Task: estimate the DFT-r2SCAN result for MgNb<sub>2</sub>Ir<sub>2</sub> (space group P4/mbm).
Answer: volume per atom 17.3 Å3/atom

Task: estimate the r2SCAN+rVV10 result for Y<sub>4</sub>SnTeSe<sub>2</sub> (space group P2/m).
Answer: volume per atom 26.6 Å3/atom

Task: estimate the r2SCAN+rVV10 result for Ba<sub>3</sub>Sc<sub>2</sub>Bi<sub>4</sub> (space group C2/m).
Answer: volume per atom 38.8 Å3/atom

Q: What does DFT-r2SCAN give for Ag<sub>10</sub>Si<sub>4</sub>O<sub>13</sub> (space group P-1)?
A: The volume per atom is 13.6 Å3/atom.
Experimentally, it has a volume of 13.58 Å³/atom (diffraction).

Q: What does r2SCAN+U give for CoTi<sub>2</sub>O<sub>5</sub> (space group C2/c)?
A: The volume per atom is 10.6 Å3/atom.

Task: estimate the DFT-r2SCAN result for ZnGaAl14 (space group Amm2).
Answer: volume per atom 15.9 Å3/atom

Q: What does r2SCAN+rVV10 give for C<sub>12</sub>H<sub>16</sub>N<sub>2</sub>O<sub>4</sub>S<sub>2</sub> (space group P2<sub>1</sub>)?
A: The volume per atom is 9.6 Å3/atom.

Q: What does DFT-r2SCAN give for Cr2S3 (space group R-3c)?
A: The volume per atom is 17.1 Å3/atom.

Q: What does r2SCAN+rVV10 give for CsCeTe<sub>4</sub> (space group P4/nbm)?
A: The volume per atom is 38.5 Å3/atom.

Q: What does DFT-r2SCAN give for LiEu<sub>4</sub>Ti<sub>3</sub>O<sub>12</sub> (space group P-1)?
A: The volume per atom is 11.6 Å3/atom.

Task: estimate the DFT-r2SCAN result for CmClF<sub>2</sub> (space group Cmcm).
Answer: volume per atom 17.2 Å3/atom

Q: What does r2SCAN+U give for LaTiO<sub>3</sub> (space group R-3c)?
A: The volume per atom is 12.5 Å3/atom.
Experiment gives LaTiO3 (Pm-3m) a volume of 12.05 Å³/atom (diffraction).